Task: estimate the r²SCAN result for Rh21B6Sn2 in Fm-3m.
Answer: electronic density of states near the Fermi level (within about 0.4 eV) 0.868 states/eV per atom

Q: What does r²SCAN give for Ir4SiGe in Pmn21?
A: The electronic density of states near the Fermi level (within about 0.4 eV) is 0.482 states/eV per atom.

Q: What does rev-vdW-DF2 give for Tl8RhU2 in P4/mmm?
A: The electronic density of states near the Fermi level (within about 0.4 eV) is 1.262 states/eV per atom, the electron spin polarization in an energy window around E_F is 50.69 % and the maximum site-projected spin moment is 2.104 μB.

Task: estimate the HSE06+D3(BJ) result for Sn4S5Te3 in P3m1 (+2% [1-100] uniaxial strain).
Answer: electronic density of states near the Fermi level (within about 0.4 eV) 0.165 states/eV per atom

Task: estimate the r2SCAN-L result for WNbTa2Se8 in Pmm2.
Answer: electronic density of states near the Fermi level (within about 0.4 eV) 0.561 states/eV per atom

Task: estimate the r²SCAN result for Ti3TaSiC2 in Cmcm.
Answer: electronic density of states near the Fermi level (within about 0.4 eV) 0.386 states/eV per atom

Q: What does HSE06 give for Cu7Co5 in Cmmm?
A: The electronic density of states near the Fermi level (within about 0.4 eV) is 0.261 states/eV per atom, the electron spin polarization in an energy window around E_F is -18.85 % and the maximum site-projected spin moment is 2.195 μB.

Task: estimate the TM result for Mg2Sr2SiGe in P4mm.
Answer: electronic density of states near the Fermi level (within about 0.4 eV) 0.161 states/eV per atom

Q: What does rVV10 give for Re2Mo2S7Se in P3m1 (at 0.5 GPa)?
A: The electronic density of states near the Fermi level (within about 0.4 eV) is 0.559 states/eV per atom.

Task: estimate the r²SCAN result for Mo3MnV4 in P4/mmm (ordered, space group P4/mmm, 33% unlike pairs).
Answer: electronic density of states near the Fermi level (within about 0.4 eV) 0.673 states/eV per atom and relative energy vs. Im-3m ordering -3.826 meV/atom

Q: What does WC give for Au9CoAg2 in C2/m?
A: The electronic density of states near the Fermi level (within about 0.4 eV) is 0.540 states/eV per atom, the electron spin polarization in an energy window around E_F is -48.77 % and the maximum site-projected spin moment is 1.847 μB.

Task: estimate the PBEsol result for AlCr2Ta2C3 in P6_3/mmc.
Answer: electronic density of states near the Fermi level (within about 0.4 eV) 0.514 states/eV per atom, electron spin polarization in an energy window around E_F 6.58 % and maximum site-projected spin moment 0.699 μB

Task: estimate the WC result for Hf3CN2 in C2/m (ordered, space group C2/m, 50% unlike pairs).
Answer: electronic density of states near the Fermi level (within about 0.4 eV) 0.262 states/eV per atom

Task: estimate the r²SCAN result for Sn2Ag2SiGeSe8 in C2 (under biaxial strain of -2% in the (010) plane).
Answer: electronic density of states near the Fermi level (within about 0.4 eV) 0.363 states/eV per atom, E_strain 1.018 meV/atom and mean in-plane normal stress in the tension-positive convention -0.277 GPa

Task: estimate the WC result for Sc6P4SeS in C2 (in the Sc6As4SeS lattice).
Answer: electronic density of states near the Fermi level (within about 0.4 eV) 0.344 states/eV per atom

Q: What does HSE06 give for Sn3NbS5Se3 in Cm?
A: The electronic density of states near the Fermi level (within about 0.4 eV) is 0.244 states/eV per atom.

Task: estimate the SCAN+rVV10 result for V3ZrS5Te3 in P3m1 (in the ZrMo3S5Te3 lattice).
Answer: electronic density of states near the Fermi level (within about 0.4 eV) 0.376 states/eV per atom, electron spin polarization in an energy window around E_F 14.38 % and maximum site-projected spin moment 1.220 μB

Q: What does r²SCAN give for Al5TaTi6 in Cmmm?
A: The electronic density of states near the Fermi level (within about 0.4 eV) is 0.775 states/eV per atom.

Q: What does AM05 give for hcp Co in P63/mmc (spins up-up-down-down)?
A: The electronic density of states near the Fermi level (within about 0.4 eV) is 1.575 states/eV per atom, the maximum site-projected spin moment is 1.347 μB and the energy relative to the state initialized with parallel spins is 114.9 meV per Co atom.
Experiment gives Co (P63/mmc) an ordered moment of 1.71 μB (powder, for Co).

Q: What does r²SCAN give for Ti4CoNiAl5 in Pm (-3% biaxial strain in the (010) plane)?
A: The electronic density of states near the Fermi level (within about 0.4 eV) is 0.536 states/eV per atom, the E_strain is 22.73 meV/atom and the mean in-plane normal stress in the tension-positive convention is -8.059 GPa.

Q: What does WC give for Ni6PtFe5 in Immm?
A: The electronic density of states near the Fermi level (within about 0.4 eV) is 0.769 states/eV per atom, the electron spin polarization in an energy window around E_F is -43.50 % and the maximum site-projected spin moment is 2.727 μB.

Q: What does PBEsol give for Ag10Te4SeS in C2 (at 6 GPa)?
A: The electronic density of states near the Fermi level (within about 0.4 eV) is 0.362 states/eV per atom.

Q: What does LDA give for WCrN2 in Cm (under biaxial strain of -0.75% in the (001) plane)?
A: The electronic density of states near the Fermi level (within about 0.4 eV) is 0.575 states/eV per atom and the maximum site-projected spin moment is 1.749 μB.

Task: estimate the r²SCAN result for Al8Cu3NiRu4 in Amm2 (under biaxial strain of +1% in the (010) plane).
Answer: electronic density of states near the Fermi level (within about 0.4 eV) 0.320 states/eV per atom, E_strain 2.381 meV/atom and mean in-plane normal stress in the tension-positive convention 3.002 GPa

Task: estimate the rVV10 result for VTeS in P2/m (spins alternating (010) planes).
Answer: electronic density of states near the Fermi level (within about 0.4 eV) 0.690 states/eV per atom, electron spin polarization in an energy window around E_F 14.21 %, maximum site-projected spin moment 1.058 μB and energy relative to the solution obtained from ferromagnetic initial spins 0.00 meV per V atom

Task: estimate the WC result for SnPd5 in Pmmn.
Answer: electronic density of states near the Fermi level (within about 0.4 eV) 0.784 states/eV per atom

Task: estimate the PBEsol result for Zr8C4O in P-4m2 (under biaxial strain of +1% in the (001) plane).
Answer: electronic density of states near the Fermi level (within about 0.4 eV) 0.557 states/eV per atom, E_strain 3.617 meV/atom and mean in-plane normal stress in the tension-positive convention 3.874 GPa

Q: What does SCAN+rVV10 give for ZnFe8Nb3 in P3m1 (remark: not the ground state)?
A: The electronic density of states near the Fermi level (within about 0.4 eV) is 0.782 states/eV per atom, the electron spin polarization in an energy window around E_F is -9.61 % and the maximum site-projected spin moment is 2.051 μB.

Task: estimate the HLE17 result for V2NbS2Se4 in P3m1 (spin-restricted) (remark: doubtful: the average over energy may be far from the value at the Fermi level itself, and can even change the other way).
Answer: electronic density of states near the Fermi level (within about 0.4 eV) 0.804 states/eV per atom

Q: What does optPBE-vdW give for MnHf6AsP in P-6 (spin-restricted)?
A: The electronic density of states near the Fermi level (within about 0.4 eV) is 0.826 states/eV per atom.

Task: estimate the LDA (VWN) result for GaZnFe4 in C2/m (uud spin arrangement).
Answer: electronic density of states near the Fermi level (within about 0.4 eV) 1.009 states/eV per atom, electron spin polarization in an energy window around E_F 6.38 %, maximum site-projected spin moment 2.059 μB and energy relative to the FM-initialized state 129.2 meV per Fe atom

Q: What does PBEsol give for Ni2RhCr in F222 (under biaxial strain of +2.4% in the (001) plane) (remark: doubtful: it relaxed to a cell whose proportions differ from the given one's by over 8%)?
A: The electronic density of states near the Fermi level (within about 0.4 eV) is 1.298 states/eV per atom, the maximum site-projected spin moment is 1.466 μB and the mean in-plane normal stress in the tension-positive convention is 7.297 GPa.